According to SevenNet-0 (machine-learned potential), cubic VPd₃ (space group Pm3̄m) (remark: not the ground state) has a cell volume per atom of 15 Å³/atom. In experiments on VPd3 (I4/mmm), the volume is 14.34 Å³/atom (diffraction).
At the r2SCAN meta-GGA level, zinc-blende SnGe (at 0.5 gigapascals) shows a cell volume per atom of 29 Å³/atom.
According to HSE06 hybrid DFT, cubic Ta₃Au (space group Pm3̄n) (in the unit cell of Hf₃Au) has a lowest q = 0 optical phonon frequency ν_opt (minus sign if imaginary) of 56.45 cm^-1.
According to r2SCAN meta-GGA, rhombohedral Pb₃CdSe₄ (space group R3̄m) has a lowest q = 0 optical phonon frequency ν_opt (minus sign if imaginary) of 37.76 cm^-1.
According to r2SCAN meta-GGA, hexagonal Sc₃RuRh₂Ga₃ (space group P6̄2m) has a phonon-induced electrical resistivity parallel to the basal plane at 300 K of 86.29 uOhm cm, a phonon-limited electrical resistivity ρc at 300 K of 42.59 uOhm cm, a λep of 0.705 and an average distance an electron travels between collisions at 300 K of 2.934 nm.
According to DFT (PBEsol), monoclinic BaCaAg₂Sn₂ (space group C2) has a cell volume per atom of 26 Å³/atom.
At the HSE06 hybrid DFT level, tetragonal RbScO₂ (space group I4̄2d) (in the unit cell of RbAlO₂) shows a calculated Eg of 6.0 eV.
According to r2SCAN meta-GGA, orthorhombic TaNbPt (space group Fmmm) has a cell volume per atom of 18 Å³/atom.
According to r2SCAN meta-GGA, hexagonal molybdenum mononitride (MoN) (space group P6₃/mmc) has an intrinsic resistivity at 300 K of 18 uOhm cm.
At the HSE06 hybrid DFT level, tetragonal Zn₂SSe (space group I4̄2d) (+1% equibiaxial strain in (110)) shows a calculated Eg of 2.7 eV.
At the DFT (PBEsol) level, monoclinic LiLu₂RuO₆ (space group P2₁/c) (uniaxial ε_[010] = -2.4%, ε⊥ = 0) shows a net magnetic moment μ of 0.3 μ_B/atom.
According to DFT (PBEsol), tetragonal ScLa₂Y (space group P4/mmm) has a formation energy per atom of 0.1 eV atom⁻¹.
At the RPA@r2SCAN level, tetragonal Hf₄GeSi (space group I422) shows a formation energy per atom of -0.7 eV atom⁻¹.
At the SevenNet-0 (machine-learned potential) level, trigonal LuHfNbO₆ (space group P3̄1c) shows a bulk modulus of 148 GPa.
According to r2SCAN meta-GGA, rhombohedral In₃Ga₄P₆As (space group R3m) (in the unit cell of In₃Al₄P₆As) has a calculated Eg (direct) of 1.078 eV.
According to r2SCAN meta-GGA, monoclinic CdBi₂Te₂Se₂ (space group C2) has a lowest q = 0 optical phonon frequency ν_opt (minus sign if imaginary) of 34.90 cm^-1.
According to DFT (PBEsol), cubic ErMnCo₄ (space group F4̄3m) has a calculated Eg of 0.0 eV.
At the DFT (PBEsol) level, In3Al2PAs4 (space group R3m) shows a me* of 0.04 m0.
According to DFT (PBEsol), monoclinic dicopper tin trisulfide (at 3 gigapascals) has a lowest q = 0 optical phonon frequency ν_opt (minus sign if imaginary) of 50.66 cm^-1.
According to HSE06 hybrid DFT, monoclinic strontium titanate (SrTiO₃) (space group P2₁/m) (-3% [001] uniaxial strain) has a calculated Eg (direct) of 5.876 eV. Experiment gives unstrained SrTiO3 (cubic perovskite) a smallest direct gap of 3.75 eV (Γ-Γ).
According to DFT (PBEsol), tetragonal Sr₂CuZnO₄ (space group P4/mmm) (-1% equibiaxial strain in (001)) (remark: without LO-TO splitting) has a highest phonon wavenumber at q = 0 (without LO–TO splitting) of 749 cm^-1.
According to DFT-LDA, monoclinic BeIn₂SnAs₂P₂ (space group C2) (at 2 gigapascals) has a cell volume per atom of 22 Å³/atom.
At the PET-OMAD-S (machine-learned potential) level, rhombohedral AlInAsSb (space group R3m) shows an average lattice thermal conductivity at 300 K of 14.71 W/m-K, a lattice thermal conductivity κ⊥ (normal to c) at 300 K of 15.62 W/m-K, a c-axis κ_lat at 300 K of 12.90 W/m-K and a κl,avg (300 K, no isotope scattering) of 14.80 W/m-K.
According to DFT (PBEsol), Na2Au2Ba2TeSe3 (space group P1) has a formation energy per atom of -1.1 eV atom⁻¹.
At the r2SCAN meta-GGA level, Ta3RuCd2 (space group P4/mmm) shows a density of states N(E) averaged over approximately EF ± 0.2 eV of 0.798 states/eV per atom.
According to DFT (PBEsol), monoclinic KTlAg₄Nb₂S₈ (space group Pm) has a formation energy per atom of -0.6 eV atom⁻¹.
At the DFT-LDA level, rhombohedral K₂ZnGeCl₆ (space group R3) shows a calculated Eg of 3.5 eV.
According to HSE06 hybrid DFT, tetragonal Pb₄CdTe₅ (space group I4/mmm) has a formation energy per atom of -0.4 eV atom⁻¹.
According to PET-OMat-S (machine-learned potential), monoclinic Ba₂GeTe₄ (space group P2₁/m) (remark: without LO-TO splitting) has a highest phonon wavenumber at q = 0 (without LO–TO splitting) of 221 cm^-1.
At the r2SCAN meta-GGA level, tetragonal yttrium niobate (-0.75% [001] uniaxial strain) shows a strain-induced change in total energy of 0.431 meV atom⁻¹ and a uniaxial stress σ (positive in tension) of -1.489 GPa.
According to HSE06 hybrid DFT, cubic VW (space group Fd3̄m) has a density of states N(E) averaged over approximately EF ± 0.2 eV of 0.772 states/eV per atom and a mean Fermi velocity ⟨vF⟩ of 5.966 10⁵ m/s.
At the DFT (PBEsol) level, cubic NbRuCuAl (space group F4̄3m) shows a cell volume per atom of 14 Å³/atom.